First-principles data

According to DFT (PBEsol), Hg2 Mg1 S4 Sn1 (space group I-42m, #121) (remark: without LO-TO splitting) has a top optical phonon of 322 cm-1. At the DFT (PBEsol) level, ordered Cd0.6Zn0.4Se0.4Te0.6 (space group R3m, #160) (-1.5% isotropic strain within the (0001) plane) (remark: without LO-TO splitting) shows a top optical phonon of 221 cm-1. At the Stillinger-Weber (force field) level, Cd4HgSe5 (space group R3m) (at 4 GPa) (remark: without LO-TO splitting) shows a top optical phonon of 273 cm-1. According to PET-OMAD-S (machine-learned potential), Au1 Sb1 Sn2 (space group R-3m, #166) (+1% isotropic strain within the (0001) plane) (remark: without LO-TO splitting) has a top optical phonon of 120 cm-1. According to HSE06 hybrid DFT, F6 In1 La1 (space group Fm-3m, #225) (-1% isotropic strain within the (001) plane) (remark: without LO-TO splitting) has a top optical phonon of 609 cm-1. At the PET-MAD-S 1.6 (machine-learned potential) level, V4WRu (space group Cmmm) (-1% biaxial strain in the (001) plane) (remark: without LO-TO splitting) shows a top optical phonon of 342 cm-1. At the DFT (PBEsol) level, Ca1 O5 Pb1 Zr1 (space group P-1, #2) (remark: without LO-TO splitting) shows a top optical phonon of 686 cm-1. At the rev-vdW-DF2 level, Rb2 Sn1 Sr1 Te4 (space group I-42m, #121) (remark: without LO-TO splitting) shows a top optical phonon of 163 cm-1. At the r2SCAN+D3(BJ) level, Li2TiCl6 (space group R-3) (remark: without LO-TO splitting) shows a top optical phonon of 386 cm-1. According to HSE06 hybrid DFT, In2 Rh1 (space group Fm-3m, #225) (at the lattice parameters of AuIn2) (remark: without LO-TO splitting) has a top optical phonon of 110 cm-1. According to AM05, Au2 Sr1 Zr1 (space group P4/mmm, #123) (remark: without LO-TO splitting) has a top optical phonon of 156 cm-1. According to r2SCAN meta-GGA, Ag2 Ba1 Se4 Si1 (space group I-42m, #121) (+1.5% isotropic strain within the (001) plane) (remark: without LO-TO splitting) has a top optical phonon of 403 cm-1. According to DFT (PBEsol), Cl5 Cs4 Tl1 (space group I4, #79) (under uniaxial strain of -2.4% in the [100] direction) (remark: without LO-TO splitting) has a top optical phonon of 133 cm-1. At the DFT (PBEsol) level, Ba1 Cl1 Pt1 Sr1 (space group P21/m, #11) (remark: without LO-TO splitting) shows a top optical phonon of 137 cm-1. At the DFT (PBEsol) level, Al1 Au1 S2 (space group R-3m, #166) (remark: without LO-TO splitting) shows a top optical phonon of 473 cm-1. At the DFT (PBEsol) level, CsIF6 (cesium hexafluoroiodate(V)) (space group R-3, #148) (-2% isotropic strain within the (10-10) plane) (remark: without LO-TO splitting) shows a top optical phonon of 557 cm-1. At the r2SCAN meta-GGA level, tetragonal perovskite barium plumbate (-1% isotropic strain within the (100) plane) (remark: without LO-TO splitting) shows a top optical phonon of 638 cm-1. According to MACE-MPA-0 (machine-learned potential), Pd2 Ti1 Zn3 (space group P4mm, #99) (remark: without LO-TO splitting) has a top optical phonon of 214 cm-1. At the PET-OMAD-S (machine-learned potential) level, Cl6 Cs2 Hg1 Sn1 (space group R-3, #148) (at the lattice parameters of Cs2SnHgBr6) (remark: without LO-TO splitting) shows a top optical phonon of 164 cm-1. According to DFT (PBEsol), Au1 Ge2 Zr1 (space group P4/mmm, #123) (remark: without LO-TO splitting) has a top optical phonon of 214 cm-1. At the HSE06 hybrid DFT level, Nb10MnRe (space group I4/mmm) (remark: without LO-TO splitting) shows a top optical phonon of 259 cm-1. According to DFT (PBEsol), N5 Nb2 V1 Zr2 (space group P3m1, #156) (remark: without LO-TO splitting) has a top optical phonon of 622 cm-1. According to r2SCAN meta-GGA, SrCdCu4O6 (space group Pmm2) (remark: without LO-TO splitting) has a top optical phonon of 608 cm-1. According to rVV10, In2 Sb1 Te6 Y1 (space group Pm, #6) (at the lattice parameters of BiIn2SbTe6) (remark: without LO-TO splitting) has a top optical phonon of 165 cm-1. At the HSE06 hybrid DFT level, Al3 Ru2 (space group P-3m1, #164) (at the lattice parameters of Al3Ni2) (remark: without LO-TO splitting) shows a top optical phonon of 444 cm-1. At the DFT (PBEsol) level, Sc2ZrO (space group Cmmm) (remark: without LO-TO splitting) shows a top optical phonon of 479 cm-1. According to r2SCAN meta-GGA, AlSiCN (space group P3m1) (+2.4% biaxial strain in the (0001) plane) (remark: without LO-TO splitting) has a top optical phonon of 774 cm-1. According to DFT (PBEsol), Pt2 Te1 (space group P63/mmc, #194) (under uniaxial strain of +1.5% in the [1-100] direction) (remark: without LO-TO splitting) has a top optical phonon of 169 cm-1. According to PET-MAD-S 1.6 (machine-learned potential), Pb3 S2 Se1 (space group P-3m1, #164) (remark: without LO-TO splitting) has a top optical phonon of 224 cm-1. According to DFT (PBEsol), Sc6Au4AlIn (space group I4/mmm) (remark: without LO-TO splitting) has a top optical phonon of 281 cm-1. Measurements on unstrained Cu2ZnSnS4 (I-4) find a highest zone-centre phonon of 352 cm⁻¹ (single crystal, polarised Raman scattering). At the PET-OMAD-S (machine-learned potential) level, PMCA copper zinc tin sulfide (-3.6% isotropic strain within the (001) plane) (remark: without LO-TO splitting) shows a top optical phonon of 338 cm-1. According to PET-OMat-S (machine-learned potential), Ag1 Cu1 Se4 Si1 Zn1 (space group I-4, #82) (remark: without LO-TO splitting) has a top optical phonon of 367 cm-1.